{"formula": "orthorhombic MoIr", "sg": "Cmmm", "experiment": "MoIr (Pmma): volume = 14.64 Å³/atom (diffraction)", "xc": "DFT (r2SCAN)", "atomic volume [Å³/atom]": 15}
{"formula": "tetragonal Al5P4As", "sg": "I-4m2", "case": "uniaxial [100] strain of -3.6%, laterally clamped", "xc": "hybrid DFT (HSE06)", "theoretical smallest valence-to-conduction band gap at the same k-point [eV]": 2.044}
{"formula": "AuGaSe2", "sg": "I-42d", "xc": "PET-MAD-S 1.6 (machine-learned potential)", "remark": "without LO-TO splitting", "maximum zone-center phonon frequency (no LO-TO splitting) [cm-1]": 236}
{"formula": "D022 TaAl3", "sg": "I4/mmm", "case": "-1.5% biaxial strain in the (100) plane", "xc": "hybrid DFT (HSE06)", "remark": "without LO-TO splitting", "maximum zone-center phonon frequency (no LO-TO splitting) [cm-1]": 374}
{"formula": "tetragonal AgInGeO4", "sg": "I-4", "xc": "MACE-MPA-0 (machine-learned potential)", "softest optical mode frequency at q = 0 (negative if unstable) [cm-1]": 44.21}
{"formula": "2H-WS2", "sg": "P63/mmc", "case": "-3% uniaxial strain along [1-100]", "experiment": "unstrained WS2 (P63/mmc): volume = 17.68 Å³/atom (diffraction)", "xc": "PET-OMAD-S+D3(BJ) (machine-learned potential)", "atomic volume [Å³/atom]": 16}
{"formula": "trigonal Fe7Al2", "sg": "P-3m1", "case": "+1.2% isotropic strain within the (0001) plane", "xc": "MACE-MPA-0 (machine-learned potential)", "energy relative to the unstrained structure [meV/atom]": 3.975, "average in-plane stress (tensile positive) [GPa]": 4.332}
{"formula": "rhombohedral Cu3VSSe3", "sg": "R3m", "xc": "PET-OMAD-S+D3(BJ) (machine-learned potential)", "remark": "without LO-TO splitting", "maximum zone-center phonon frequency (no LO-TO splitting) [cm-1]": 417}
{"formula": "primitive-mixed CuAu CZTS", "xc": "WC", "density of electronic states g(E) within roughly 0.4 eV on either side of the Fermi level [states/eV per atom]": 0.162}
{"formula": "cubic HgRhNiIn", "sg": "F-43m", "case": "in the MgRhNiIn lattice", "xc": "DFT (r2SCAN)", "remark": "without LO-TO splitting", "maximum zone-center phonon frequency (no LO-TO splitting) [cm-1]": 204}
{"formula": "CaAlSiO4F", "sg": "C2/c", "xc": "DFT (r2SCAN)", "theoretical energy gap [eV]": 6.2}
{"formula": "cubic NbNiGe", "sg": "F-43m", "xc": "DFT-PBEsol", "remark": "doubtful", "electron mean free path at 300 K [nm]": 1.306}
{"formula": "orthorhombic Sr2AuGe", "sg": "Amm2", "xc": "hybrid DFT (HSE06)", "remark": "doubtful: it includes the strain energy of another functional's geometry", "E_f [eV/atom]": -0.6}
{"formula": "trigonal Ti2SnS2Se4", "sg": "P3m1", "case": "in the Hf2SnS2Se4 lattice", "xc": "r²SCAN+D3(BJ)", "remark": "without LO-TO splitting", "maximum zone-center phonon frequency (no LO-TO splitting) [cm-1]": 329}
{"formula": "rhombohedral V2CuC", "sg": "R-3m", "xc": "DFT (r2SCAN)", "ab-plane electron-phonon resistivity at 300 K [uOhm cm]": 41.50, "c-axis ρe-ph at 300 K [uOhm cm]": 44.77, "λe-ph": 0.673, "electron mean free path at 300 K [nm]": 2.486}
{"formula": "CuHf2Sb3", "sg": "P-4m2", "experiment": "volume = 22.03 Å³/atom (diffraction)", "xc": "PET-OMat-S (machine-learned potential)", "atomic volume [Å³/atom]": 22}